First-principles data

Task: estimate the PBE+D3(BJ) result for Hf2Se3S [P-3m1].
Answer: mass per unit volume 7.307 g/cm³, avg. NN distance r_NN 2.618 Å, a-axis length 7.378 Å, lattice parameter c 6.035 Å, mean interatomic distance between sulfur and its 3 nearest neighbouring atoms 2.551 Å and mean interatomic distance between selenium and its 3 nearest neighbouring atoms 2.666 Å

Task: estimate the r²SCAN result for the (100) surface of CoNi2Si6 [Immm] (7.6 Å film) (remark: doubtful: it includes the strain energy of another functional's geometry).
Answer: γ_surf 1.6 J/m²

Q: What does LDA give for the (11-20) face of LiAgCl2 [R3m] (6.0 Å film)?
A: The ionization energy is 6.7 eV.

Q: What does r²SCAN give for the neutral Cd vacancy in MgCdZn2S4 [P3m1] (under +1.5% of biaxial strain in the (0001) plane, 32-atom cell, from the pure elements) (remark: doubtful: it includes the strain energy of another functional's geometry)?
A: The formation energy is 4.2 eV.

As measured, undoped SiO2 (quartz, P3121) has a band gap of 9.0 eV (approximate).
Task: estimate the HSE06@PBE result for a Sb-for-Si substitution in low quartz (SiO2) (1 in 9).
Answer: theoretical largest spacing between adjacent energy levels near the Fermi level 3.380 eV, theoretical occupied-unoccupied gap 1.792 eV, net μ_spin per cell 1 μ_B and maximum atom-resolved spin moment 0.204 μ_B

Q: What does PBE give for Sn2PtS5Se [P3m1]?
A: The theoretical largest spacing between adjacent energy levels near the Fermi level is 0.542 eV and the theoretical occupied-unoccupied gap is 0.542 eV.

Q: What does PBE give for a Sc-for-Ti substitution (14-fold site) in Ti3Ta3Ru4Cu2 [P-3m1] (8.33% Sc)?
A: The average DOS within approximately ±0.4 eV of the Fermi level is 0.609 states/eV per atom.

Q: What does PBE give for the (11-20) face of PtAg [P-6m2] (4.2 Å film)?
A: The γ_surf is 1.4 J/m².

In experiments on GaS (3-layer polytype, R-3m), the band gap is 2.55 eV (film, room-temperature photoluminescence).
Task: estimate the LDA result for a sheet of GaS [R-3m] (1 layer).
Answer: theoretical lowest direct band-gap energy E_dir 2.432 eV

Task: estimate the LDA result for Si3C [R-3m].
Answer: average DOS within approximately ±0.4 eV of the Fermi level 0.203 states/eV per atom

Q: What does PBEsol give for GeHf2N4 [P21/m]?
A: The mean interatomic distance between hafnium and its 4 nearest neighbouring atoms is 2.052 Å.

Task: estimate the r²SCAN result for the (100) face of D0a TaNi3 (4.3 Å film) (remark: doubtful).
Answer: average DOS within approximately ±0.2 eV of the Fermi level 0.707 states/eV per atom

Q: What does HSEsol give for the (100) face of CdHgTe2 [Pmn21] (9.2 Å film)?
A: The theoretical E_g is 1.9 eV.

In the lab, BN (P-6m2) shows an optical gap of 6.04 eV (deep-UV cryogenic micro-photoluminescence of the exciton).
Task: estimate the HSE06 result for BN [P-6m2].
Answer: theoretical E_g 5.6 eV

Q: What does LDA give for VSn2S3Se3 [Cm]?
A: The average DOS within approximately ±0.2 eV of the Fermi level is 0.368 states/eV per atom, the spin polarization near the Fermi level is 31.99 % and the maximum atom-resolved spin moment is 0.701 μ_B.

Q: What does PBE give for the (11-20) face of HfNbN2 [P-6m2] (9.1 Å film)?
A: The avg. NN distance r_NN is 2.145 Å, the extent of the slab's atomic coordinates along the surface normal is 7.623 Å and the separation of the closest pair of atoms is 2.029 Å.

Q: What does r2SCAN+rVV10 give for the (010) face of marcasite-type FeSe2 [Pnnm] (11.6 Å film) (remark: doubtful)?
A: The ionization energy is 5.1 eV.

Task: estimate the PBEsol result for the neutral Te vacancy (next to 3 Sb and 3 Sn) in a sheet of SnBiSbTe4 (28-atom cell, from the pure elements) (remark: doubtful: it includes the strain energy of another functional's geometry).
Answer: formation energy 2.0 eV

Task: estimate the PBEsol result for CoPtSi4 [P4/mmm].
Answer: a-axis length 3.825 Å, lattice parameter c 5.777 Å, mass per unit volume 7.197 g/cm³, avg. NN distance r_NN 2.344 Å and mean interatomic distance between platinum and its 8 nearest neighbouring atoms 2.482 Å

Experimentally, ZrO2 (phase not stated) has an electron affinity of 2.07 eV.
Q: What does AM05 give for the (100) face of anatase-type ZrO2 [I41/amd] (4.0 Å film)?
A: The CBM depth below vacuum is 3.1 eV.

Q: What does r²SCAN give for YTaBr3Cl5 [P1] (remark: doubtful: it includes the strain energy of another functional's geometry)?
A: The E_mix (ref. YTaCl8 and YTaBr8, both P2) is -3.401 meV atom⁻¹.

Task: estimate the r²SCAN result for a Si-for-Al substitution (site 3 of 3) in GaAlN2 [P3m1] (11.1% Si).
Answer: a-axis length 3.146 Å, lattice parameter c 15.38 Å, average distance from the dopant site to its 4 nearest neighbors 1.786 Å and relative variation of the volume per atom 0.664 %

Task: estimate the PBE result for Pt2Co2Ga3Al3 [Pm].
Answer: mean interatomic distance between cobalt and its 11 nearest neighbouring atoms 2.621 Å

Q: What does PBEsol give for N substituting for C (site 1 of 2) in Si2CGe [P3m1] (1 in 8)?
A: The a-axis length is 3.456 Å, the lattice parameter c is 11.68 Å, the average distance from the dopant site to its 4 nearest neighbors is 2.046 Å and the relative variation of the volume per atom is 0.333 %.

Q: What does PBEsol give for Ga3PAsSb [P3m1] (remark: doubtful)?
A: The modulus of rigidity (Hill average) is 36.74 GPa, the Young's modulus E in the Hill approximation is 92.80 GPa, the elastic stiffness coefficient c11 is 116.8 GPa, the elastic stiffness coefficient c12 is 43.94 GPa, the elastic stiffness coefficient c13 is 32.68 GPa and the elastic stiffness coefficient c33 is 135.5 GPa.

Q: What does LDA give for a N-for-C substitution in Si2CO6 [C2] (1 in 4)?
A: The a-axis length is 7.620 Å, the length of lattice vector b is 4.816 Å, the lattice parameter c is 4.985 Å, the average distance from the dopant site to its 4 nearest neighbors is 1.540 Å and the relative variation of the volume per atom is 1.786 %.

Q: What does PBEsol give for the (100) face of IrPdGe [P4/nmm] (3.8 Å film)?
A: The γ_surf is 1.7 J/m².

Task: estimate the LDA result for the (001) surface of HfGeO4 [I41/a] (5.3 Å film).
Answer: ionization energy 7.6 eV

Task: estimate the PBEsol result for B6PN5 [P31m].
Answer: low-frequency dielectric constant 8

Task: estimate the PBE result for the (10-11) face of Ga3Ge2 [R-3m] (10.5 Å film).
Answer: average DOS within approximately ±0.2 eV of the Fermi level 0.402 states/eV per atom

Q: What does PBEsol give for the (101) face of EuCo2As2 [I4/mmm] (11.1 Å film)?
A: The avg. NN distance r_NN is 2.395 Å, the extent of the slab's atomic coordinates along the surface normal is 10.17 Å and the separation of the closest pair of atoms is 2.199 Å.

Task: estimate the PBEsol result for Li2BaMgAs2O8 [P-3].
Answer: mean atomic volume 12 Å³ per atom